Calculated properties

r2SCAN gives Zn₃AsBr₃ (Pm, #6) a harmonic mean of the directional hole effective masses of 0.330 m_0 and a highest phonon frequency at q = 0 for the cell used in the calculation of 298.0 cm-1.

r2SCAN predicts that PbZn₃Se₂Te₂ (R3m, #160) has an effective mass of electrons of 0.54 m_0.

HSE06 predicts that CoPS (Pmn21) (-1% uniaxial strain along [100]) has a volume per atom of 13.3 Å³/atom.

PET-OMAD-S (machine-learned potential) gives L10 titanium aluminide a volume per atom of 15.8 Å³/atom.

PBEsol predicts that SrClBr (R3̄m, #166) ((112̄0) in-plane biaxial strain of +1%) (remark: without LO-TO splitting) has a maximum zone-center phonon frequency (no LO-TO splitting) of 171 cm-1.

HSE06 gives aluminum antimonide (AlSb) a calculated band-gap energy of 1.78 eV. In the lab, AlSb (F-43m) shows a band gap of 1.6 eV.

PBEsol gives HfZrB₄ (Pmmm, #47) (1/1 superlattice) a volume per atom of 9.9 Å³/atom.

HSE06 predicts that C40 chromium disilicide (-1.2% [0001] uniaxial strain) has a calculated band-gap energy of 1.21 eV. When unstrained CrSi2 (P6222) is measured, the band gap is 0.34 eV (300 K, bulk sample).

PBEsol predicts that Pd₅ZnSe (P4/mmm, #123) has a volume per atom of 15.2 Å³/atom.

PBEsol predicts that Sr₂TiPbO₆ (Fm3̄m, #225) (remark: doubtful) has a harmonic mean of the directional hole effective masses of 1.134 m_0.

PET-MAD-S 1.6 (machine-learned potential) gives AgInTe₂O₈ (C2/m, #12) ((001) in-plane biaxial strain of +3%) (remark: doubtful: it relaxed to a cell whose proportions differ from the given one's by over 8%; without LO-TO splitting) a maximum zone-center phonon frequency (no LO-TO splitting) of 814 cm-1.

PET-MAD-S 1.6 (machine-learned potential) predicts that ZrGa2In (P4/mmm) has a G_Hill of 30.28 GPa, a Young's modulus (Voigt–Reuss–Hill average) of 80.84 GPa, a C11 of 114.1 GPa, a C12 of 85.41 GPa, a C13 of 58.70 GPa and a C33 of 107.5 GPa.

PBEsol gives MgMn₃Se₂Te₂ (P3m1, #156) (under an applied pressure of 8 GPa) a volume per atom of 20.9 Å³/atom.

PBEsol+SOC gives RuCoAl (Cmcm, #63) ((001) in-plane biaxial strain of -1.6%) a magnetic moment per atom of 0.64 Bohr magnetons per atom.

PBEsol gives bcc barium ((001) in-plane biaxial strain of -1.5%) a volume per atom of 57.3 Å³/atom. As measured, unstrained Ba (Im-3m) has a volume of 62.50 Å³/atom (5 K, diffraction).

r2SCAN gives RbK2LaBr6 (R3) (+1% biaxial strain in the (0001) plane) a total (electronic + ionic) dielectric constant of 5.3.